Computed values

With r2SCAN, we obtain for Ni3Bi2Se2 (R-3m) a calculated band gap of 0.0 eV. Calculations on ZnIr2Te2Se2 (I41md) with HSE06 yield a calculated band gap of 1.4 eV. Measurements on CaAl2S4 (Fddd) find a band gap of 4.83 eV (single crystal, 13 K, optical absorption). Calculations on calcium thioaluminate (CaAl2S4) (I-4) with HSEsol yield a calculated band gap of 5.1 eV. With r2SCAN, we obtain for Ho3WN4 (Fm-3m) (no spin) (remark: 4f levels left out) a calculated band gap of 0.0 eV.